DFT results

formula & space group & measured & theory & result \\
\hline
cotunnite (lead dichloride) & - & - & the Bethe-Salpeter equation (on r2SCAN's bands) & Bethe-Salpeter binding energy E_b of the first singlet exciton 0.432 eV; first bright exciton energy above S_1 0.000 meV; total oscillator strength per unit volume of the lowest-energy bright exciton 0.27 per nm³; singlet–triplet exchange splitting of the lowest exciton 302.6 meV \\
Ca1 N5 O1 Ta3 & Cmcm, No. 63 & - & r²SCAN & mean atomic volume 12.3 A^3/atom \\
Au1 Na1 Te1 & Pnma, No. 62 & Au1 Na1 Te1 (P63/mmc): volume = 25.54 Å³/atom (diffraction) & r²SCAN & mean atomic volume 29.4 A^3/atom \\
Ni3S2 (nickel subsulphide) & R32, No. 155 & - & r2SCAN, from the optical spectrum & plasma frequency of the Drude term 3.18 eV \\